Simulation summary

Crystal & Space group & Case & experiment & Method & Remark & Result \\
\hline
GaI$_3$O$_9$ & No. 173 & +3.6% biaxial strain in the (0001) plane & unstrained GaI3O9 (P63): band gap = 3.94 eV (powder, optical measurement) & DFT-PBE & - & calculated bandgap energy 3.40 eV \\
WO3 & Pm-3m & +1.5% biaxial strain in the (001) plane, other dimensions held & - & BLYP & - & E(ε) − E(0) 11.87 meV per atom; avg. in-plane stress (+ = tension) 8.414 GPa \\
AlIn$_3$N$_4$ & No. 156 & - & - & DFT-r2SCAN & - & K$_0$ 153 GPa \\
SrCr2As2 & I4/mmm & +1.2% uniaxial strain along [001] & unstrained SrCr2As2 (I4/mmm): a = 3.918, c = 13.05 Å & DFT-PBE & - & a-axis length 3.909 Å; lattice constant c 13.26 Å; theoretical density 5.597 g cm⁻³; mean NN distance 2.650 Å; distance from chromium to the closest atom in its first coordination shell 2.491 Å; first-shell Cr bond distance (max.) 2.764 Å \\
TaLaSn$_2$O$_6$ & No. 12 & - & - & DFT-HSE06 & - & calculated bandgap energy 2.51 eV \\
PtNbSe$_2$Te$_2$ & No. 6 & on the lattice of VPtSe2Te2 & - & r²SCAN+D3(BJ) & - & electronic density of states near the Fermi level (within about 0.2 eV) 0.534 states/eV per atom \\
MnTiO$_3$-I & - & - & - & DFT-HSE06 & not the ground state & magnetization M 1.00 μ_B/atom \\
HfTi3O8 & P-42m & on the lattice of HfZr3O8 & - & DFT-HSE06 & - & calculated bandgap energy 3.47 eV \\
monoclinic CoGe & - & +1.5% biaxial strain in the (001) plane & - & DFT-PBE & - & electronic density of states near the Fermi level (within about 0.2 eV) 0.616 states/eV per atom; E(ε) − E(0) 5.180 meV per atom; avg. in-plane stress (+ = tension) 4.189 GPa \\
Bi$_2$YO$_4$Cl & No. 123 & - & - & DFT-PBE & doubtful & hole effective mass (harmonic mean over directions) 1.038 m0 \\
HfZnSi$_2$O$_7$ & No. 5 & - & - & DFT-PBE & doubtful & hole effective mass (harmonic mean over directions) 2.232 m0 \\
TaTiN2 & Imm2 & - & - & optB88-vdW & - & v$_t$ (polycrystal) 4.353 km s⁻¹; Debye temperature Θ$_D$ from the average sound velocity 657.3 K \\
CdHgC$_2$O$_6$ & No. 148 & +1.5% biaxial strain in the (0001) plane & - & DFT-PBE & - & electron band mass 0.57 m0 \\
Zn$_3$Cd$_2$Mg$_3$S$_8$ & No. 35 & - & - & PET-OMat-S (machine-learned potential) & - & shear modulus (VRH average) 22.90 GPa; modulus of elasticity (Hill average) 60.81 GPa; Poisson's ratio from the Hill-averaged bulk and shear moduli 0.328; v$_L$ (polycrystal) 5.102 km s⁻¹; v$_t$ (polycrystal) 2.583 km s⁻¹; Debye temperature Θ$_D$ from the average sound velocity 304.5 K \\
TaTiSi$_2$ & No. 6 & - & - & PET-MAD-S 1.6 (machine-learned potential) & without LO-TO splitting & highest phonon wavenumber at q = 0 (without LO–TO splitting) 419 cm⁻¹ \\
GaInSeTe & - & two-dimensional crystal & - & DFT-HSE06 & doubtful & valence band maximum below the vacuum level 5.48 eV \\